Calculated properties

We ran PBE on SnSiO4 [F-43m, no. 216] and found that its Poisson's ratio ν_H in the Hill approximation is 0.400, its polycrystalline longitudinal sound velocity is 7.228 km/s, its aggregate shear-wave velocity V_S is 2.948 km/s and its Debye temperature Θ_D from the average sound velocity is 350.4 K.
When cubic rubidium cadmium trichloride is calculated with r²SCAN+rVV10, the Poisson's ratio ν_H in the Hill approximation is 0.310, the polycrystalline longitudinal sound velocity is 4.095 km/s, the aggregate shear-wave velocity V_S is 2.150 km/s and the Debye temperature Θ_D from the average sound velocity is 236.2 K.
When elemental silicon is calculated with PBEsol, the Poisson's ratio ν_H in the Hill approximation is 0.232, the Vickers hardness H_V from an empirical formula is 9.245 GPa, the polycrystalline longitudinal sound velocity is 8.697 km/s, the aggregate shear-wave velocity V_S is 5.141 km/s and the Debye temperature Θ_D from the average sound velocity is 623.3 K. Measurements on it find a Poisson's ratio of 0.23 (substrate), a microindentation hardness of 1150 kgf/mm², a longitudinal speed of sound of 9101 m/s, a transverse speed of sound of 5.3 km/s (cubic) and a Debye temperature of 640 K (diamond, 300 K).
We ran PBEsol on cubic perovskite PbSnO3 [Pm-3m] and found that its Poisson's ratio ν_H in the Hill approximation is 0.275, its polycrystalline longitudinal sound velocity is 5.504 km/s, its aggregate shear-wave velocity V_S is 3.068 km/s and its Debye temperature Θ_D from the average sound velocity is 426.7 K.
When Ba2TiMnO6 [Fm-3m, no. 225] is calculated with PBEsol (remark: not the ground state), the Poisson's ratio ν_H in the Hill approximation is 0.235, the polycrystalline longitudinal sound velocity is 7.164 km/s, the aggregate shear-wave velocity V_S is 4.219 km/s and the Debye temperature Θ_D from the average sound velocity is 607.5 K.
When rock-salt ScN [Fm-3m] is calculated with r2SCAN, the Poisson's ratio ν_H in the Hill approximation is 0.187, the polycrystalline longitudinal sound velocity is 10.12 km/s, the aggregate shear-wave velocity V_S is 6.281 km/s and the Debye temperature Θ_D from the average sound velocity is 914.2 K. Measurements on ScN (Fm-3m) find a Debye temperature of 721 K.
When gallium monoarsenide [Pa-3, no. 205] (same cell size and shape as InAs) is calculated with PBE (remark: doubtful), the Poisson's ratio ν_H in the Hill approximation is 0.047 and the polycrystalline longitudinal sound velocity is 3.394 km/s. In experiments on unstrained GaAs (F-43m), the longitudinal speed of sound is 5.24 km/s. In experiments on unstrained GaAs (sphalerite, F-43m), the Poisson's ratio is 0.29.
We ran PBE+D3 on rocksalt rubidium chloride [Fm-3m, no. 225] and found that its Poisson's ratio ν_H in the Hill approximation is 0.265, its polycrystalline longitudinal sound velocity is 2.934 km/s, its aggregate shear-wave velocity V_S is 1.659 km/s and its Debye temperature Θ_D from the average sound velocity is 162.8 K. In experiments on it, the Poisson's ratio is 0.295 (rock salt, 298 K, Hill average of single-crystal elastic constants, ultrasonic pulse), the longitudinal speed of sound is 3.07 km/s (298 K), the transverse speed of sound is 1.65 km/s (298 K) and the Debye temperature is 165 K.
When LuIn3 [Pm-3m, no. 221] is calculated with PBEsol, the Poisson's ratio ν_H in the Hill approximation is 0.306, the polycrystalline longitudinal sound velocity is 3.329 km/s, the aggregate shear-wave velocity V_S is 1.760 km/s and the Debye temperature Θ_D from the average sound velocity is 205.4 K. Experimentally, it has a Debye temperature of 151 K (single crystal, Grüneisen-Bloch fit to resistivity).
When ZnZrF6 [Fm-3m] (on the lattice of NiZrF6) is calculated with PBE, the Poisson's ratio ν_H in the Hill approximation is 0.346, the polycrystalline longitudinal sound velocity is 6.225 km/s, the aggregate shear-wave velocity V_S is 3.020 km/s and the Debye temperature Θ_D from the average sound velocity is 397.1 K.
We ran PBE on palladium [Fd-3m, no. 227] and found that its Poisson's ratio ν_H in the Hill approximation is 0.346, its polycrystalline longitudinal sound velocity is 4.468 km/s, its aggregate shear-wave velocity V_S is 2.167 km/s and its Debye temperature Θ_D from the average sound velocity is 286.3 K. Experiment gives Pd (Fm-3m) a Debye temperature of 273 K. Experiment gives Pd (fcc, Fm-3m) a Poisson's ratio of 0.394, a longitudinal speed of sound of 4540 m/s (293 K) and a transverse speed of sound of 1900 m/s.
When gallium(III) antimonide is calculated with PBE (remark: doubtful), the Poisson's ratio ν_H in the Hill approximation is 0.240. When GaSb (F-43m) is measured, the Poisson's ratio is 0.248 (isotropic average of measured elastic constants).
We ran BLYP on L12 Pt3In [Pm-3m] and found that its Poisson's ratio ν_H in the Hill approximation is 0.372, its polycrystalline longitudinal sound velocity is 3.741 km/s, its aggregate shear-wave velocity V_S is 1.688 km/s and its Debye temperature Θ_D from the average sound velocity is 217.4 K. As measured, Pt3In (Pm-3m) has a Debye temperature of 272 K (Cu3Au type, calorimetric, extrapolated to 0 K).
We ran PBE on B1 indium mononitride (same cell size and shape as ScN) and found that its Poisson's ratio ν_H in the Hill approximation is 0.291, its polycrystalline longitudinal sound velocity is 7.211 km/s, its aggregate shear-wave velocity V_S is 3.915 km/s and its Debye temperature Θ_D from the average sound velocity is 576.6 K. As measured, unstrained InN (P63mc) has a Debye temperature of 660 K (calorimetric, fit over narrow temperature range, heat capacity Debye fit).
When cubic rubidium trifluorozincate is calculated with SevenNet-0 (machine-learned potential), the Poisson's ratio ν_H in the Hill approximation is 0.298, the polycrystalline longitudinal sound velocity is 4.792 km/s, the aggregate shear-wave velocity V_S is 2.571 km/s and the Debye temperature Θ_D from the average sound velocity is 348.9 K.
We ran PBEsol on double perovskite LiBa2ReO6 [Fm-3m, no. 225] and found that its Poisson's ratio ν_H in the Hill approximation is 0.280, its polycrystalline longitudinal sound velocity is 4.740 km/s, its aggregate shear-wave velocity V_S is 2.622 km/s and its Debye temperature Θ_D from the average sound velocity is 369.3 K.